DFT results

We ran LDA on Al5AsSb4 [P4/mmm, No. 123] and found that its mass per unit volume is 5.661 g/cc, its avg. NN distance r_NN is 2.948 Å, its lattice parameter a is 3.378 Å, its cell parameter along the c axis is 17.92 Å and its avg. NN distance at the Al site (14 neighbors) is 3.186 Å.
When GeSiO4 [P321, No. 150] (ordering with P321 symmetry, 25% of pairs unlike) is calculated with MACE-MPA-0 (machine-learned potential), the relative energy E_rel (reference: P63 ordering) is -7.514 meV atom⁻¹.
We ran PBE+D3(BJ) on InGaSe2 [P-3m1, No. 164] (+1.2% equibiaxial strain in (0001)) (remark: doubtful: the gap is so narrow that the bands may be inverted) and found that its harmonic mean of the directional hole effective masses is 0.083 mₑ.
When Co2InGe [Fm-3m, No. 225] is calculated with GGA-PBEsol, the lowest ω_opt(Γ) (< 0 if imaginary) is 158.4 1/cm.
When Zn2Hg2S2TeSe [Pm] (-1.5% biaxial strain in the (001) plane) is calculated with GGA-PBE, the strain energy is 3.219 meV atom⁻¹ and the average in-plane normal stress (+ tensile, − compressive) is -1.250 GPa.
When MnFeCo4Ni2 [P3m1, No. 156] (-1% equibiaxial strain in (0001)) is calculated with WC, the calculated band gap is 0.00 eV.
When trirutile CoTa2O6 is calculated with PBE+U, the volume is 11.8 Å³ per atom. When CoTa2O6 (P42/mnm) is measured, the volume is 11.43 Å³/atom (diffraction).
We ran r²SCAN on Cs2PdF6 [Fm-3m, No. 225] (ε_[111] = +2%, uniaxial) and found that its electron band mass is 3.32 mₑ.
We ran PET-OMAD-S (machine-learned potential) on Pb6S3SeTe2 [C2/m, No. 12] (ε_[100] = +0.8%, uniaxial) and found that its strain energy is 0.165 meV atom⁻¹ and its applied uniaxial stress (σ > 0 for tension) is 0.220 GPa.
When ScBi2FeO6 [R3, No. 146] is calculated with GGA-PBE, the harmonic mean of the directional hole effective masses is 3.356 mₑ and the maximum spin magnetic moment on a single atom is 3.928 μB.
We ran MACE-MPA-0 (machine-learned potential) on Ba2ZrTiO6 [P4/mmm, No. 123] and found that its volume is 14.3 Å³ per atom.
We ran GGA-PBEsol on ScAg2Mg [Fm-3m, No. 225] and found that its lattice parameter a is 6.651 Å, its mass per unit volume is 6.434 g/cc, its avg. NN distance r_NN is 2.880 Å, its d_min(Sc–first shell) is 2.880 Å and its first-shell Sc bond distance (max.) is 2.880 Å.
We ran LDA on LaAlO3 [I4/mcm, No. 140] and found that its calculated E_g^dir is 3.574 eV. In experiments on LaAlO3 (R-3c), the band gap is 5.6 eV (single crystal, optical measurement).
We ran rev-vdW-DF2 on B6N5As [R32, No. 155] and found that its E_f is -0.71 eV atom⁻¹.
When HfTaNbVO8 [Cmm2, No. 35] is calculated with GGA-PBE, the mass per unit volume is 7.305 g/cc, the avg. NN distance r_NN is 2.012 Å, the lattice parameter a is 6.781 Å, the lattice parameter b is 6.797 Å, the cell parameter along the c axis is 6.227 Å and the avg. NN distance at the V site (6 neighbors) is 2.095 Å.
When YSc2InN4 [I-4m2, No. 119] (+2% equibiaxial strain in (001)) is calculated with HSE, the calculated band gap is 1.87 eV.
When In2O3 [P-4m2] is calculated with r²SCAN+D4, the relative energy E_rel (reference: Ia-3 structure) is 398.3 meV atom⁻¹.
We ran SCAN on TiMo2ReS8 [P-6m2, No. 187] (remark: doubtful) and found that its electronic density of states near the Fermi level (within about 0.4 eV) is 0.272 states/eV per atom.
When TiMoN2 [P63/mmc, No. 194] is calculated with LDA, the mass per unit volume is 7.526 g/cc, the avg. NN distance r_NN is 2.127 Å, the lattice parameter a is 2.821 Å and the cell parameter along the c axis is 11.00 Å.
We ran LDA on TiSiC2 [P3m1, No. 156] (remark: doubtful) and found that its harmonic mean of the directional hole effective masses is 0.690 mₑ.
We ran PBE+U on CsK2Co2F9 [P63/mmc, No. 194] and found that its volume is 16.9 Å³ per atom.
We ran RPBE on CdPbTe2 [P3m1, No. 156] and found that its E_f is -0.41 eV atom⁻¹.
When MgCdHF3 [Cmcm] is calculated with GGA-PBEsol (remark: doubtful), the harmonic mean of the directional hole effective masses is 2.278 mₑ.
When Ge5C7 [P3m1, No. 156] (under 4 GPa) is calculated with GFN1-xTB (tight binding), the volume is 11.2 Å³ per atom.